{"formula": "Zr₃RhCu₂Al₃", "sg": "P6̄2m", "xc": "MS2", "ΔEf [eV per atom]": -0.62}
{"formula": "La4CuAl", "sg": "P4/mmm", "xc": "GGA-PBEsol", "ΔEf [eV per atom]": -0.12}
{"formula": "YGa", "sg": "Cmcm", "experiment": "formation enthalpy -140 kJ/mol (powder, high-temperature direct synthesis calorimetry)", "xc": "GGA-PBEsol", "ΔEf [eV per atom]": -0.70}
{"formula": "Zn₃MoO₆", "sg": "R3̄", "xc": "r²SCAN", "ΔEf [eV per atom]": -1.72}
{"formula": "Zn2SnSiSb3P", "sg": "P1", "xc": "PET-MAD-S 1.6 (machine-learned potential)", "ΔEf [eV per atom]": -0.10}
{"formula": "TaW₂MoP₄", "sg": "P3m1", "xc": "HSE", "ΔEf [eV per atom]": -0.67}
{"formula": "Li₂HgSe₂", "sg": "I4/mmm", "xc": "r²SCAN", "ΔEf [eV per atom]": -0.85}
{"formula": "Zr₃CuZn₂", "sg": "P4mm", "xc": "DFT-LDA", "remark": "doubtful: it relaxed to a cell whose proportions differ from the given one's by over 8%", "ΔEf [eV per atom]": -0.17}
{"formula": "In2SeCl4", "sg": "I4/mmm", "xc": "HSE", "ΔEf [eV per atom]": -0.58}
{"formula": "Sc₆Os₃RuAu₂", "sg": "I4mm", "xc": "PET-OMAD-S (machine-learned potential)", "ΔEf [eV per atom]": -0.59}
{"formula": "Ag2Sc4BiAsSe4", "sg": "C222", "xc": "r2SCAN+rVV10+SOC", "ΔEf [eV per atom]": -0.97}
{"formula": "Hf₂ZrC₂N", "sg": "I4mm", "xc": "AM05", "remark": "doubtful: it includes the strain energy of another functional's geometry", "ΔEf [eV per atom]": -1.30}
{"formula": "RbLiGeF₆", "sg": "P312", "xc": "GGA-PBEsol", "ΔEf [eV per atom]": -2.77}
{"formula": "HfTiInN", "sg": "P3̄m1", "xc": "r2SCAN+D3(BJ)-ATM", "ΔEf [eV per atom]": -1.19}
{"formula": "BaPtGa", "sg": "P6₃/mmc", "xc": "SevenNet-l3i5 (machine-learned potential)", "ΔEf [eV per atom]": -0.79}
{"formula": "Pt₉Cd₂In", "sg": "P3̄m1", "xc": "r²SCAN", "ΔEf [eV per atom]": -0.30}
{"formula": "HfZrMoTe₆", "sg": "P3m1", "xc": "rVV10", "ΔEf [eV per atom]": -0.50}
{"formula": "ordered GaP₀.₆As₀.₄", "sg": "C2", "xc": "DFT-LDA", "ΔEf [eV per atom]": -0.39}
{"formula": "zinc-blende CaO", "experiment": "CaO (rock-salt, Fm-3m): formation enthalpy -151.9 kcal/mol (298 K)", "xc": "DFT-LDA", "ΔEf [eV per atom]": -3.09}
{"formula": "Ir₅Ni", "sg": "P4/mmm", "xc": "PET-OMat-S (machine-learned potential)", "ΔEf [eV per atom]": 0.01}
{"formula": "ordered Ga₀.₂Al₀.₈P₀.₄As₀.₆", "sg": "I4̄m2", "xc": "r²SCAN", "ΔEf [eV per atom]": -0.63}
{"formula": "InZrCu4", "sg": "F-43m", "xc": "PET-OMat-S (machine-learned potential)", "ΔEf [eV per atom]": -0.13}
{"formula": "HfNi₂Si₂", "sg": "I4/mmm", "xc": "BLYP", "ΔEf [eV per atom]": -0.57}
{"formula": "ordered LaCo₂Si₀.₅Ge₁.₅", "sg": "Amm2", "xc": "GGA-PBEsol", "remark": "doubtful: it relaxed to a cell whose proportions differ from the given one's by over 8%", "ΔEf [eV per atom]": -0.67}
{"formula": "ScGaSe2O6F2", "sg": "Pm", "xc": "SevenNet-0 (machine-learned potential)", "ΔEf [eV per atom]": -1.86}
{"formula": "ordered In₀.₆Al₀.₄As₀.₄P₀.₆", "sg": "Imm2", "xc": "r2SCAN+D3(BJ)", "ΔEf [eV per atom]": -0.47}
{"formula": "ordered SnS₁.₅Te₀.₅", "sg": "C2/m", "xc": "r2SCAN+D3(BJ)", "ΔEf [eV per atom]": -0.44}
{"formula": "Cs₂NaAsBr₂Cl₄", "sg": "I4/mmm", "xc": "r2SCAN+D3(BJ)", "remark": "doubtful: it includes the strain energy of another functional's geometry", "ΔEf [eV per atom]": -1.70}
{"formula": "MgCaO₂", "sg": "Pmmn", "xc": "vdW-DF-C09", "remark": "doubtful: it includes the strain energy of another functional's geometry", "ΔEf [eV per atom]": -3.11}
{"formula": "B₇P₂N₃Sb₂", "sg": "R3m", "xc": "SCAN", "remark": "doubtful: it includes the strain energy of another functional's geometry", "ΔEf [eV per atom]": 0.26}
{"formula": "Zn8SeTe7", "sg": "P3m1", "xc": "PET-OMat-S (machine-learned potential)", "ΔEf [eV per atom]": -0.49}
{"formula": "stannite Cu₂CdSiTe₄", "xc": "optB88-vdW", "ΔEf [eV per atom]": -0.20}